Calculated properties

| crystal | symmetry | measured | functional | result |
|---|---|---|---|---|
| K₄PdPtH₄ | Cmmm, orthorhombic | - | PBEsol | elastic Debye temperature 204.6 K |
| CaTlInBr₄ | Cm, monoclinic | - | SevenNet-l3i5 (machine-learned potential) | bulk modulus 8 GPa |
| B1 ScN | - | a = 4.44 Å (diffraction), density 4.21 g/cm³ (cubic, theoretical density) | r²SCAN | lattice constant a 4.498 Å; density 4.304 g/cm³; mean distance to the nearest neighbour 2.249 Å; shortest distance from Sc to its first shell of neighbours 2.249 Å; longest distance from Sc to its first shell of neighbours 2.249 Å |
| SiO₂ | Ama2, orthorhombic | SiO2 (amorphous, fused quartz): bulk modulus 36.9 GPa (293 K) | r²SCAN | bulk modulus 26 GPa |